BaPd3Au2 in P6/mmm, (10-10) surface
functional: r2SCAN
work function: 2.70 eV

Y<sub>2</sub>BC<sub>2</sub> in I4/mmm
functional: r2SCAN
density: 4.88 g/cm³
energy above competing phases: 1 meV/atom
cohesive energy: 6.52 eV/atom
states at Fermi level: 0.47 per eV per atom

NaNi4H8 in C2/m
functional: r2SCAN
energy of formation: -0.09 eV per atom

Zn<sub>3</sub>GaAlO<sub>6</sub> in R3m, temperature: 300, mass of: Ga, mass: 114.8
functional: Boltzmann equation in r2SCAN, with Ga's mass set to 114.8
mean lattice thermal conductivity at 300 K by the Boltzmann equation in r2SCAN, with one element's mass changed: 12.71 W/(m K)
lattice thermal conductivity in its best direction at 300 K by the Boltzmann equation in r2SCAN, with one element's mass changed: 14.62 W/(m K)
lattice thermal conductivity in its worst direction at 300 K by the Boltzmann equation in r2SCAN, with one element's mass changed: 8.90 W/(m K)
ratio of the best direction's lattice thermal conductivity to the worst's at 300 K by the Boltzmann equation in r2SCAN, with one element's mass changed: 1.64
mean lattice thermal conductivity with one isotope of each element at 300 K by the Boltzmann equation in r2SCAN, with one element's mass changed: 13.21 W/(m K)
mean width of the phonons, as a share of their frequency, at 300 K by the Boltzmann equation in r2SCAN, with one element's mass changed: 2.01 %

Ca2CdSeS2 in Cmcm
functional: DD-RSH-CAM with spin-orbit coupling
calculated band gap: 3.44 eV

DyYFe<sub>4</sub> in F-43m
functional: phonons alone in PBEsol, with the spins held in order, at 300 K
remark: relaxed again to a volume 9% smaller than its try's
phonon-limited resistivity at 300 K: 26.04 μΩ cm
phonon-limited mean free path of electrons at 300 K: 4.4 nm

LaTiSbO<sub>6</sub> in P312
functional: HSE06
net moment: 0.00 μB per atom

La<sub>2</sub>PtSi<sub>2</sub> in C2/m
functional: r2SCAN
remark: the magnetic order is undecided
net moment: 0.06 μB per atom

Ag<sub>3</sub>PSe<sub>4</sub> in Pmn2<sub>1</sub>
functional: HSE06
least vertical distance from the electrons' band to the next, near its edge, in HSE06, up to 5 eV: 0.75 eV
mean mass of the heavier carrier in HSE06: 1.09 mₑ

SrPd<sub>2</sub>Zn<sub>2</sub> in I4/mmm
functional: G₀W₀@r2SCAN
lifetime of electrons at 2 eV by G0W0: 6.5 fs
inelastic mean free path of electrons at 2 eV by G0W0: 5.0 nm
inelastic mean free path of electrons at 5 eV by G0W0: 1.2 nm
lifetime of holes at 2 eV by G0W0: 11.7 fs
inelastic mean free path of holes at 2 eV by G0W0: 2.1 nm

TbTe in Fm-3m
functional: r2SCAN, from the optical spectrum
plasma energy of the free electrons: 5.97 eV

TbCrTeO<sub>6</sub> in P-31c, gap: HSE06, wavelength: 193, thickness: 500
functional: r2SCAN+U with independent particles and HSE06's gap
absorption coefficient at 193 nm: 17.69 per μm
limiting solar efficiency of a film 500 nm thick: 0.0 %
electronic permittivity by independent particles: 3.75
Abbe number: 40.2

K2Cu3US5 in Cmcm
functional: r2SCAN+rVV10
volume: 21.4 Å³ per atom
observed: volume 21.63 Å³/atom (153 K, diffraction)

LiMg<sub>2</sub>GaSe<sub>4</sub> in Pmn2<sub>1</sub>, temperature: 300
functional: Boltzmann equation in r2SCAN+rVV10
mean lattice thermal conductivity at 300 K by the Boltzmann equation in r2SCAN: 7.25 W/(m K)
lattice thermal conductivity in its worst direction at 300 K by the Boltzmann equation in r2SCAN: 6.49 W/(m K)
ratio of the best direction's lattice thermal conductivity to the worst's at 300 K by the Boltzmann equation in r2SCAN: 1.24
mean width of the phonons, as a share of their frequency, at 300 K by the Boltzmann equation in r2SCAN: 0.89 %
share of the lattice thermal conductivity that is tunnelling between modes at 300 K by the Boltzmann equation in r2SCAN: 1.52 %

TlFeF<sub>6</sub> in R-3
functional: HSE06
birefringence at 193 nm on HSE06's bands: 0.048
refractive index at 193 nm on HSE06's bands: 1.96

Sr2SnBi2 in Cmc21
functional: r2SCAN+rVV10
bulk modulus: 32 GPa